First-principles data

Compound	Space group	System	expt.	Functional	Remark	Volume per atom [Å³ per atom]
inverse Heusler Fe₂NiSi	-	-	-	DFT-PBEsol	-	10.8
In₂PI	P6̄m2	-	-	DFT (LDA)	-	34.7
AuInSn	Amm2	-	-	PET-OMAD-S (machine-learned potential)	-	24.0
NbSi₅C₆	P3m1	-	-	GFN1-xTB (tight binding)	-	11.7
double perovskite strontium nickel molybdate	I4/m	-	volume = 12.16 Å³/atom (diffraction)	PET-OMat-S (machine-learned potential)	-	12.6
Sr₂TiSnO₆	P4mm	-	-	MACE-MPA-0 (machine-learned potential)	-	13.1
ScInAlN₃	P3̄m1	-	-	PET-OMAD-S (machine-learned potential)	-	10.6
YScAlN3	I4mm	-	-	DFT-PBE	-	12.0
1T-VTe2	P-3m1	+2% uniaxial strain along [0001]	unstrained VTe2 (C2/m): volume = 24.47 Å³/atom (diffraction)	PBE+D3(BJ)	-	23.6
Mg2SeTe	R3m	-	-	DFT (LDA)	-	28.6
WNbS₄	P2₁/m	pressure: 6 GPa	-	PBE+D3(BJ)	-	16.7
MgZn₄O₅	P3m1	20% unlike-species pairs, P3m1 ordering	-	DFT (r2SCAN)	-	11.9
MgZn₃S₄	P3m1	-	-	DFT-PBEsol	-	20.0
LiRhAl₂	Fm3̄m	-	volume = 13.35 Å³/atom (diffraction)	DFT-PBE	-	13.9
RuCoNiSi₆	P3m1	-	-	SevenNet-l3i5 (machine-learned potential)	-	13.6
Si₅GeN₈	Pm	uniaxial strain ∥ [100]: -1.5%	-	PET-MAD-S 1.6 (machine-learned potential)	-	10.6
Ag₂In₂Sn	Cm	under biaxial strain of -1% in the (100) plane	-	DFT-PBE	-	23.0
CuInS2	R3m	-	CuInS2 (I-42d): volume = 21.20 Å³/atom (diffraction)	DFT-PBE	-	20.2
WRu₃	Pm3̄m	-	-	MACE-MPA-0 (machine-learned potential)	-	14.6
tetragonal silicon(IV) sulfide	I4̄2d	under biaxial strain of +1.6% in the (001) plane	unstrained SiS2 (I-42d): volume = 21.34 Å³/atom (diffraction)	PET-OMAD-S (machine-learned potential)	-	22.1
Mn₆AuAlC₂	P4/mmm	-	-	DFT (r2SCAN)	doubtful	12.8
SrCaFeNbO₆	F4̄3m	pressure: 20 GPa	-	DFT-PBE	-	10.8
ferroselite (iron diselenide)	-	under biaxial strain of +2% in the (010) plane	unstrained FeSe2 (Pnnm): volume = 16.58 Å³/atom (diffraction)	DFT (r2SCAN)	-	17.0
Ru2CTe	Pmn21	+0.8% biaxial strain in the (001) plane	-	PET-OMAD-S (machine-learned potential)	-	15.2